{"compound": "BaCaO4Si", "space_group": "Pnma", "measured": "BaCaO4Si (P63mc): volume = 13.17 Å³/atom (diffraction)", "method": "r2SCAN", "cell volume per atom [Å³/atom]": 13.9}
{"compound": "Li2Si4O9 (lithium tetrasilicate)", "space_group": "Pbcn", "method": "r2SCAN+rVV10", "E_f [eV per atom]": -2.91}
{"compound": "Na3BO3 (sodium orthoborate)", "space_group": "P2_1/c", "system": "(012) surface", "method": "r2SCAN", "surface formation energy [J m⁻²]": 0.62}
{"compound": "GeSn2Y3Zr2(001) surface", "space_group": "Cmcm", "method": "r2SCAN", "surface formation energy [J m⁻²]": 1.30}